With DFT (LDA), we obtain for the (001) surface of EuTe (Fm-3m) (6.4 Å film) (remark: doubtful: it includes the strain energy of another functional's geometry) a surface energy σ of 0.48 J m-2.

Calculations on Ba₇Ga₄As₉ (#59) with DFT (r2SCAN) yield an electronic density of states near the Fermi level (within about 0.4 eV) of 0.061 states/eV per atom.

Calculations on VCoSi (Pnma) with DFT (PBEsol) yield an electronic density of states near the Fermi level (within about 0.4 eV) of 0.745 states/eV per atom.

Calculations on a (110)-oriented film of InAs (approximately 9 Å thick, with Sb on the outermost As sites) with HSE06@PBE (remark: doubtful: the k-mesh, or the interpolation on it, may be too coarse) yield an electron affinity (EA) of 3.71 eV.

With DFT (PBE), we obtain for a La-on-Sr substitution (La(Sr)) in cubic SrTiO₃ (#221) (25% La doping) a cell parameter a of 3.946 Å, an avg. dopant–NN distance (12 neighbors) of 2.755 Å and a relative variation of the volume per atom of 0.335 %.

With MACE-MPA-0 (machine-learned potential), we obtain for Sc₂CO (#187) a cell volume per atom of 13.8 Å3/atom.

With DFT (LDA), we obtain for a neutral As vacancy (V(As)) (site 2 of 2) in Ga₂AlAsSb₂ (#8) (36-atom cell, μi = μi(pure element)) (remark: doubtful: it includes the strain energy of another functional's geometry) a defect formation energy of 3.17 eV.

With DFT (PBE), we obtain for the (11-20) facet of Pb₄C₃Ge (#156) (t_film = 5.9 Å) a work function of 3.52 eV.

With DFT (r2SCAN), we obtain for NaMgF₃ (#63) a hole effective mass mh* harmonically averaged over directions of 2.233 mₑ.

Calculations on the (10-10) facet of wurtzite GaN (#186) (t_film = 5.6 Å) with HSE06@PBE yield a computed band gap Eg of 2.94 eV. Experimentally, bulk GaN (P63mc) has a band gap of 3.4 eV (bulk).

With DFT (PBEsol), we obtain for a (100)-oriented film of AgCuIn₄ (approximately 10 Å thick, with Pd on the outermost In sites) a computed band gap Eg of 0.00 eV.

Calculations on Mo substituting for Ta (site 2 of 2) in CaZrTa2O8 (C2) (1 in 4) with DFT (PBEsol) yield a net spin magnetic moment per cell of 1 μB and a maximum local spin moment of 0.751 μB.

With DFT (PBEsol), we obtain for GaAlO₃ (#161) a cell volume per atom of 9.1 Å3/atom.

Calculations on a sheet of SnPtS2Se2 with DFT (PBEsol) yield an ionization potential (IP) of 5.44 eV.

Calculations on Sn substituting for P (site 1 of 3) in In5P3As2 (Cm) (11.1% Sn) with DFT (PBEsol) yield a computed energy gap between occupied and unoccupied states of 0.000 eV.

With DFT (PBEsol), we obtain for the neutral H interstitial (Hᵢ) in phoenicochroite (CrPb₂O₅) (calculated in a cell of 32 atoms) (remark: doubtful: it relaxed to a cell whose proportions differ from the given one's by over 8%) a computed largest gap near EF of 1.284 eV and a computed energy gap between occupied and unoccupied states of 0.163 eV. Experiment gives CrPb2O5 (C2/m) a band gap of 2.4 eV (film, spectral photoconductivity).

With PET-OMat-S (machine-learned potential), we obtain for V (#229) a cell volume per atom of 13.4 Å3/atom. Experiment gives V (Im-3m) a volume of 13.88 Å³/atom (diffraction).

Calculations on a Hg-on-Al substitution (Hg(Al)) in GaAlAs₂ (#156) (1-in-9 doping, with -0.8% equibiaxial strain parallel to (0001)) with DFT (PBEsol) yield a computed largest gap near EF of 0.586 eV and a computed energy gap between occupied and unoccupied states of 0.000 eV.

With PBE+D3(BJ), we obtain for an atomically thin sheet of Bi₂InSbTe₆ (#8) (N = 2 layers) a cleavage energy of 0.46 J m-2.

Calculations on PdBr₂ (#166) with rev-vdW-DF2 yield a cell parameter a of 3.806 Å, a lattice constant c of 17.03 Å, a ρ_calc of 6.207 g/cm³, an average nearest-neighbour interatomic distance of 2.646 Å and a mean spacing of neighbouring layers of 5.676 Å. Measurements on PdBr2 (monoclinic P2_1/c, P21/c) find a density of 5.38 g/cm³.

Calculations on Cd₂SiGeAs₄ (#82) with DFT (r2SCAN) yield a ρ_calc of 5.265 g/cm³, an average nearest-neighbour interatomic distance of 2.447 Å, a cell parameter a of 5.954 Å, a lattice constant c of 11.13 Å, a Si–neighbour distance averaged over the 4 closest atoms of 2.366 Å and a Ge–neighbour distance averaged over the 4 closest atoms of 2.448 Å.

Calculations on a (100) film of Pt3Au2Cu (about 9 Å thick (on the ordered crystal's own axes), with In for the outermost Au) with DFT (PBEsol) yield a work function of 4.66 eV.

With B3LYP, we obtain for Mg₂CdS₃ (#36) a computed band gap Eg of 4.11 eV.

With DFT (PBE), we obtain for rock-salt YSb an electronic density of states near the Fermi level (within about 0.2 eV) of 0.145 states/eV per atom.